Calculated properties

PBEsol predicts that ordered Ge₀.₂₅Si₀.₇₅ in #1 has a cell parameter a of 3.891 Å, a length of lattice vector b of 6.728 Å and a unit cell dimension c of 10.28 Å.
PBE predicts that the Bi_Ge defect (site 2 of 2) in ordered Ge₂.₅Si₀.₅N₄ in #82 (dopant: Bi, 10%) has a cell parameter a of 6.920 Å, a unit cell dimension c of 6.988 Å, an average nearest-neighbor distance at the 4-coordinate dopant site of 2.167 Å and a lattice volume change on a per-atom basis of 4.846 %.
LDA predicts that the Ga_Li defect in NiCu₂Li in #123 (1 out of 8) has a cell parameter a of 3.480 Å, a unit cell dimension c of 3.505 Å, an average nearest-neighbor distance at the 12-coordinate dopant site of 2.478 Å and a lattice volume change on a per-atom basis of 0.792 %.
PBE+D3(BJ) predicts that the Bi_Se defect in 2H β-GaSe (6.25% Bi doping, -0.8% biaxial strain in the (0001) plane) has a cell parameter a of 3.737 Å, a unit cell dimension c of 16.45 Å, an average nearest-neighbor distance at the 3-coordinate dopant site of 2.753 Å and a lattice volume change on a per-atom basis of 2.344 %.
rVV10 predicts that the I_Te defect (next to 3 Bi) in GeBi₂Te₄ in #160 (1 out of 16) has a cell parameter a of 4.443 Å, a unit cell dimension c of 42.46 Å, an average nearest-neighbor distance at the 3-coordinate dopant site of 3.251 Å and a lattice volume change on a per-atom basis of 1.373 %.
PBE gives the Ag_Zn defect in NiZnSn₂ in #164 (16.7% Ag doping, -2% biaxial strain in the (0001) plane) a cell parameter a of 4.156 Å, a unit cell dimension c of 5.204 Å, an average nearest-neighbor distance at the 8-coordinate dopant site of 2.810 Å and a lattice volume change on a per-atom basis of 1.244 %.
PBE gives the C_N defect (site 1 of 3) in Ga₅AlN₆ in #157 (dopant: C, 16.7%) a cell parameter a of 5.565 Å, a unit cell dimension c of 5.289 Å, an average nearest-neighbor distance at the 4-coordinate dopant site of 1.980 Å and a lattice volume change on a per-atom basis of 2.181 %.
Experiment gives CaAl2Si2 (P-3m1) a = 4.137, c = 7.131 Å (trigonal CaAl2Si2-type, 298 K, single crystal X-ray diffraction). PBEsol gives CaAl₂Si₂ in #164 a cell parameter a of 4.133 Å and a unit cell dimension c of 6.999 Å.
PBEsol gives S substituting for P (next to 4 Ga) in AlGa3N2P2 in Pm (1 in 8) a cell parameter a of 5.628 Å, a length of lattice vector b of 3.449 Å, a unit cell dimension c of 6.200 Å, an average nearest-neighbor distance at the 4-coordinate dopant site of 2.362 Å and a lattice volume change on a per-atom basis of 0.109 %.
PBEsol predicts that MgScAlO₄ in #160 has a cell parameter a of 3.242 Å, a unit cell dimension c of 24.84 Å, a ρ of 3.531 g/cm³, a nearest-neighbor distance averaged over all atoms of 1.929 Å and a minimum nearest-neighbour distance of 1.853 Å.
r2SCAN gives the P_C defect in NbVCO in #160 (dopant: P, 14.3%) a cell parameter a of 3.128 Å, a unit cell dimension c of 15.30 Å, an average nearest-neighbor distance at the 6-coordinate dopant site of 2.396 Å and a lattice volume change on a per-atom basis of 3.815 %.
PBE predicts that Ga4AsBi3 in Amm2 has a cell parameter a of 4.434 Å, a length of lattice vector b of 8.890 Å and a unit cell dimension c of 12.58 Å.
PBE predicts that Zn substituting for Mn in MnTe in P-3m1 (under -3% of biaxial strain in the (0001) plane, 1 in 18) has a cell parameter a of 3.964 Å, a unit cell dimension c of 6.652 Å, an average nearest-neighbor distance at the 6-coordinate dopant site of 2.839 Å and a lattice volume change on a per-atom basis of 0.325 %.
rev-vdW-DF2 predicts that WO₂Br₂ in #51 has a cell parameter a of 7.544 Å, a length of lattice vector b of 8.547 Å, a unit cell dimension c of 3.878 Å, a ρ of 4.989 g/cm³, a nearest-neighbor distance averaged over all atoms of 2.086 Å and a mean interlayer d-spacing of 8.547 Å.
In experiments on NaSbSe2 (β, NaCl type, high-temperature modification, Fm-3m), the density is 4.68 g/cm³ (directly measured, not X-ray density). PBEsol gives NaSbSe₂ in #12 a cell parameter a of 7.075 Å, a length of lattice vector b of 4.090 Å, a unit cell dimension c of 7.385 Å, a ρ of 4.966 g/cm³, a nearest-neighbor distance averaged over all atoms of 2.904 Å and an average bond length from Se to its 6 closest atoms of 2.939 Å.
PBEsol gives the Al_Zn defect (site 2 of 2) in Zn₃P₂S₈ in #118 (1 out of 6) a cell parameter a of 7.681 Å, a unit cell dimension c of 9.116 Å, an average nearest-neighbor distance at the 4-coordinate dopant site of 2.276 Å and a lattice volume change on a per-atom basis of -0.428 %.
In experiments on Na4TeO5 (P-1), a = 5.563, b = 5.714, c = 8.462 Å (on the paper's own axes). PBE gives Na₄TeO₅ in #2 a cell parameter a of 5.774 Å, a length of lattice vector b of 5.816 Å, a unit cell dimension c of 8.633 Å, a ρ of 3.881 g/cm³, a nearest-neighbor distance averaged over all atoms of 2.114 Å and an average bond length from Te to its 6 closest atoms of 1.996 Å.
PBEsol gives ordered PtNiGe₀.₅Si₁.₅ in #6 a cell parameter a of 5.383 Å, a length of lattice vector b of 3.474 Å and a unit cell dimension c of 5.849 Å.
PBEsol predicts that GeTe in #8 (with -1.5% equibiaxial strain applied parallel to (112̄0)) has a cell parameter a of 7.102 Å, a length of lattice vector b of 4.179 Å and a unit cell dimension c of 4.178 Å.
PBEsol gives RbReO₄ in #15 a cell parameter a of 8.325 Å, a length of lattice vector b of 12.98 Å and a unit cell dimension c of 5.887 Å.
PBE gives Ni₃Au₂Cd₃ in #47 a cell parameter a of 3.902 Å, a length of lattice vector b of 4.043 Å and a unit cell dimension c of 8.130 Å.
PBE predicts that the Al_Si defect (site 6 of 7) in 21R-SiC in #160 (dopant: Al, 14.3%) has a cell parameter a of 3.101 Å, a unit cell dimension c of 54.16 Å, an average nearest-neighbor distance at the 4-coordinate dopant site of 2.002 Å and a lattice volume change on a per-atom basis of 2.326 %.
PBE gives the As_S defect in MnS in #166 (1 out of 14) a cell parameter a of 3.644 Å, a unit cell dimension c of 8.811 Å, an average nearest-neighbor distance at the 6-coordinate dopant site of 2.572 Å and a lattice volume change on a per-atom basis of 0.042 %.
PBE gives MgGeO₃ in #12 a cell parameter a of 12.88 Å, a length of lattice vector b of 3.067 Å and a unit cell dimension c of 5.845 Å.